Computed values

| crystal | space group | system | functional | remark | result | experiment |
|---|---|---|---|---|---|---|
| BaScGeF | P4/nmm | - | DFT-r2SCAN | doubtful | lattice parameter c 9.282 angstrom | - |
| InGa3Al4As8 | C2 | at 3 GPa | r2SCANh | - | calculated band gap 1.85 eV | - |
| RhPd5 | Cmmm | - | PET-OMat-S (machine-learned potential) | - | formation energy 0.04 eV per atom | - |
| Hg3Zn2Te5 | Cm | - | PET-OMat-S (machine-learned potential) | - | formation energy -0.28 eV per atom | - |
| Ti2Rh2GaAl | P-6m2 | - | optPBE-vdW | - | average volume per atom 14.9 Å3/atom | - |
| CsScS2 | R-3m | - | MACE-MPA-0 (machine-learned potential) | - | second-order elastic constant C44 26.76 GPa; VRH Poisson's ratio 0.237; aggregate compressional wave velocity VP 4.619 km/s; polycrystalline transverse sound velocity 2.712 km/s; Debye temperature from elastic wave velocities 301.1 K | - |
| CsGeTaS5 | P-1 | at 1 GPa | DFT-r2SCAN | doubtful | directionally averaged hole effective mass (harmonic mean) 0.689 m_e | - |
| SiO2 | Ia-3d | - | DFT-r2SCAN | - | lowest zone-center optical phonon frequency (negative if imaginary) 10.18 cm-1; ε∞ (isotropic average) 1.970; polarization-averaged long-wavelength refractive index 1.404; linear birefringence (e-ray index minus o-ray index) 0.000 | SiO2 (amorphous): electronic permittivity = 2.13; SiO2 (quartz (amethyst), P3121): size of the birefringence = 0.009 (single crystal); SiO2 (tridymite): refractive index = 1.47 (at 589 nm) |
| C4H4O2 | P-1 | at 4 GPa | r2SCAN+D3(BJ) | without LO-TO splitting | highest-frequency Γ mode without LO–TO splitting 3155 cm-1 | - |
| Au4Sn2BiSb | P2 | - | DFT-r2SCAN | - | density of states within about 0.4 eV of the Fermi energy 0.445 states/eV per atom | - |
| CsRbNaYCl6 | F-43m | -2.4% biaxial strain in the (001) plane, other dimensions held | DFT-HSE06 | - | calculated band gap 6.51 eV | - |
| CO2 | P4_2/mnm | at 2 GPa | rVV10 | without LO-TO splitting | highest-frequency Γ mode without LO–TO splitting 2279 cm-1 | CO2 (alpha-CO2 (cubic), Pa-3): highest zone-centre phonon = 2344 cm⁻¹ (film, 65 K, infrared transmission spectroscopy) |